Computed values

- ordered Mg0.75Cd0.25S (#215): DFT-PBEsol volume per atom 23.1 A^3/atom
- OS2Sb2 (#36): WC (remark: doubtful: it relaxed to a cell whose proportions differ from the given one's by over 8%) volume per atom 20.9 A^3/atom; vs experimental value: OS2Sb2 (P-1): volume 22.01 Å³/atom (diffraction)
- Al2Co3Ga (#123): DFT-PBEsol volume per atom 11.3 A^3/atom
- HfSiV (#69): DFT-PBEsol (remark: doubtful: it relaxed to a cell whose proportions differ from the given one's by over 8%) volume per atom 15.6 A^3/atom
- In2Sc3Te6 (#12): DFT-PBEsol volume per atom 30.1 A^3/atom
- Mn2Fe5Co (R3m): MEAM (force field) volume per atom 11.8 A^3/atom
- C2GeSi2 (#8): PET-OMat-S (machine-learned potential) volume per atom 12.5 A^3/atom
- Cs2I6Th (#225): DFT-PBEsol volume per atom 46.7 A^3/atom
- SrMg2AsP (Cmmm): DFT-r2SCAN volume per atom 23.5 A^3/atom
- C2InSnY4 (#187): DFT-PBEsol volume per atom 22.0 A^3/atom
- As4B2GaIn (#1): DFT-HSE06 volume per atom 18.9 A^3/atom
- MgPb7SSe7 (#8): DFT-PBEsol volume per atom 27.1 A^3/atom